{"formula": "SrZnSn3", "sg": "I4mm", "xc": "rVV10", "average DOS within approximately ±0.2 eV of the Fermi level [states/eV per atom]": 0.379}
{"formula": "fcc iridium", "xc": "DFT-LDA", "average DOS within approximately ±0.2 eV of the Fermi level [states/eV per atom]": 0.935, "average Fermi velocity [10⁵ m/s]": 7.777, "intraband plasma frequency ωp (isotropic average) [eV]": 10.66, "bulk resistivity × MFP, directional mean [10⁻¹⁶ Ω m²]": 3.686, "experiment": "Ir (Fm-3m): product of resistivity and mean free path = 3.8 10⁻¹⁶ Ω m² (film, 295 K, by Fuchs' model, Fuchs-Sondheimer fit of resistivity against thickness)"}
{"formula": "YLiGa", "sg": "P63/mmc", "case": "under 4 GPa", "xc": "HSE06 hybrid DFT", "average DOS within approximately ±0.2 eV of the Fermi level [states/eV per atom]": 0.771}
{"formula": "LaSc2InN", "sg": "P4/mmm", "xc": "BEEF-vdW", "average DOS within approximately ±0.2 eV of the Fermi level [states/eV per atom]": 0.589}
{"formula": "D03 Fe3Ga", "sg": "Fm-3m", "case": "applied [001]–[110] shear of +2.25%", "xc": "GGA-PBEsol", "average DOS within approximately ±0.2 eV of the Fermi level [states/eV per atom]": 0.822, "average Fermi velocity [10⁵ m/s]": 2.533, "degree of spin polarisation around EF [%]": -38.92, "maximum site-projected spin moment [Bohr magnetons]": 2.410, "energy difference ΔE with respect to the unstrained lattice [meV/atom]": 2.744, "shear stress [GPa]": 3.450, "experiment": "unstrained Fe3Ga (Fm-3m): ordered moment = 1.7 μB (for Fe)"}
{"formula": "Mo2Si2C", "sg": "P63/mmc", "xc": "BEEF-vdW", "average DOS within approximately ±0.2 eV of the Fermi level [states/eV per atom]": 0.479}
{"formula": "1T-NbTe2", "sg": "P-3m1", "case": "-1.5% uniaxial strain along [1-100], other dimensions held", "xc": "r²SCAN+D3(BJ)", "average DOS within approximately ±0.2 eV of the Fermi level [states/eV per atom]": 0.623, "average Fermi velocity [10⁵ m/s]": 4.635, "energy difference ΔE with respect to the unstrained lattice [meV/atom]": 2.073, "uniaxial normal stress (compression negative) [GPa]": -1.706}
{"formula": "MnRh", "sg": "Pm-3m", "case": "+0.8% equibiaxial strain in (110)", "xc": "SCAN+rVV10", "average DOS within approximately ±0.2 eV of the Fermi level [states/eV per atom]": 0.808, "average Fermi velocity [10⁵ m/s]": 4.078, "degree of spin polarisation around EF [%]": 70.94, "maximum site-projected spin moment [Bohr magnetons]": 3.711, "energy difference ΔE with respect to the unstrained lattice [meV/atom]": 3.278, "average in-plane stress (tensile positive) [GPa]": 3.185, "experiment": "unstrained MnRh (tetragonal CuAu (L1_0) type, P4/mmm): ordered moment = 2.3 μB (for Mn, 77 K, neutron diffraction)"}
{"formula": "Au2Ag3", "sg": "Immm", "xc": "DFT-LDA", "average DOS within approximately ±0.2 eV of the Fermi level [states/eV per atom]": 0.250}
{"formula": "ZrTi4C5", "sg": "I4/m", "xc": "MS-PBEl", "average DOS within approximately ±0.2 eV of the Fermi level [states/eV per atom]": 0.133}
{"formula": "CoPdNi4", "sg": "Cmmm", "case": "+0.75% equibiaxial strain in (001)", "xc": "HISS", "remark": "doubtful: it relaxed to a cell whose proportions differ from the given one's by over 8%", "average DOS within approximately ±0.2 eV of the Fermi level [states/eV per atom]": 0.287, "degree of spin polarisation around EF [%]": -31.43, "maximum site-projected spin moment [Bohr magnetons]": 2.141, "energy difference ΔE with respect to the unstrained lattice [meV/atom]": 42.34, "average in-plane stress (tensile positive) [GPa]": 0.642}
{"formula": "PdAl", "sg": "Pm-3m", "case": "on the lattice of PdCu", "xc": "r2SCAN meta-GGA", "average DOS within approximately ±0.2 eV of the Fermi level [states/eV per atom]": 0.284, "average Fermi velocity [10⁵ m/s]": 10.66, "intraband plasma frequency ωp (isotropic average) [eV]": 8.527, "bulk resistivity × MFP, directional mean [10⁻¹⁶ Ω m²]": 7.776}
{"formula": "TiMoPd", "sg": "P4/nmm", "xc": "SCAN", "average DOS within approximately ±0.2 eV of the Fermi level [states/eV per atom]": 0.639}
{"formula": "Zr2Ag3", "sg": "P4/nmm", "xc": "r2SCAN meta-GGA", "average DOS within approximately ±0.2 eV of the Fermi level [states/eV per atom]": 0.600}
{"formula": "Mn2PtGe", "sg": "P4/mmm", "case": "under uniaxial strain of -3.6% in the [100] direction, other dimensions fixed", "xc": "GGA-PBEsol", "average DOS within approximately ±0.2 eV of the Fermi level [states/eV per atom]": 0.711, "average Fermi velocity [10⁵ m/s]": 2.829, "degree of spin polarisation around EF [%]": -18.84, "maximum site-projected spin moment [Bohr magnetons]": 2.464, "energy difference ΔE with respect to the unstrained lattice [meV/atom]": 14.44, "uniaxial normal stress (compression negative) [GPa]": -10.19}
{"formula": "AlBAsSb", "sg": "Pmm2", "case": "[001] axis strained uniaxially by +4.5%", "xc": "BEEF-vdW", "average DOS within approximately ±0.2 eV of the Fermi level [states/eV per atom]": 0.098, "energy difference ΔE with respect to the unstrained lattice [meV/atom]": 15.61, "uniaxial normal stress (compression negative) [GPa]": 5.215}